Compound, Space group, Theory, Remark, Volume [Å³/atom], measured
tetragonal silver monoxide (AgO), P4₂/mmc, DFT (PBEsol), -, 14.3, AgO (C2/c): volume = 13.31 Å³/atom (diffraction)
monoclinic Zr₃Ti₂Al₃, C2, r2SCAN meta-GGA, -, 18.7, -
orthorhombic Zn₃NiO₄, Cmmm, HSE06 hybrid DFT, not the ground state, 9.6, -
orthorhombic Cd₃ZnSTe₃, Amm2, BEEF-vdW, -, 32.7, -
monoclinic NbVSn₂S₆Se₂, Cm, DFT (PBEsol), -, 22.5, -
Al2Mo4W, R3m, DFT (PBEsol), -, 15.2, -
tetragonal Cs₄KCuO₂Te, P4/mmm, DFT (PBEsol), -, 34.9, -
CuAu-type LiBi, -, DFT (PBEsol), -, 23.1, -